DFT results

[SevenNet-0 (machine-learned potential)] ordered Pt₂Ge₀.₅Si₀.₅ (C2/m), neutral germanium-on-silicon antisite defect (Ge_Si), 24-atom supercell, referenced to the pure elements (remark: doubtful): defect formation energy = 0.9 eV
[hybrid DFT (HSE06)] ordered Sn₀.₅Ge₀.₅Se₀.₅Te₀.₅ (11-20) surface (R3m), 8.3 Å slab: theoretical band gap = 1.0 eV
[DFT (PBEsol)] ordered PbSe₀.₅Te₀.₅ (R-3m), lithium incorporated on the lead sublattice (Li_Pb), substitution level 1/14: lattice constant a = 4.402 Å, lattice constant c = 21.54 Å, mean distance from the doped site to its 6 nearest neighbours = 3.017 Å, change in volume per atom = -2.217 %
[DFT (r2SCAN)] CHfNZr (R3m), neutral missing hafnium atom (V_Hf), 28-atom supercell: mean outward shift of the defect site's first shell of neighbours = 0.145 Å, largest shift of a host atom = 0.165 Å
[rev-vdW-DF2] TiW (Cmmm), (100) surface, 11.0 Å film: work function = 3.8 eV
[DFT (PBEsol)] BNi₂ (I4/mcm): density of states within about 0.2 eV of the Fermi level = 0.608 states/eV per atom
[DFT (PBE)] PbBi (P4/mmm), (110) surface, 12.5 Å film: mean distance to the nearest neighbour = 3.426 Å, distance between the film's outermost nuclei = 9.898 Å, shortest distance between two atoms = 3.327 Å
[WC] Ge₂Si₂TaTi (C2): density of states within about 0.4 eV of the Fermi level = 0.329 states/eV per atom
[DFT (r2SCAN)] bronze-phase O₂Ti (110) surface, 10.7 Å slab: ionization energy = 7.6 eV; vs observed: O2Ti (P42/mnm): ionisation energy 8 eV ((110) face)
[DFT (PBEsol)] ordered Ta₀.₅Nb₀.₅WS₄, free-standing 2D crystal: density of states within about 0.4 eV of the Fermi level = 0.420 states/eV per atom
[DFT (r2SCAN)] OTl₂, nitrogen incorporated on the oxygen sublattice (N_O) in a sheet, 11.1% N-doped: net spin moment of the cell = 1 μB, largest spin moment on one atom = 0.641 μB
[DFT (PBEsol)] CdCl2-type Cl₂Co: largest spin moment on one atom = 2.530 μB; vs observed: ordered moment 3.1 μB (rhombohedral, for Co, neutron diffraction)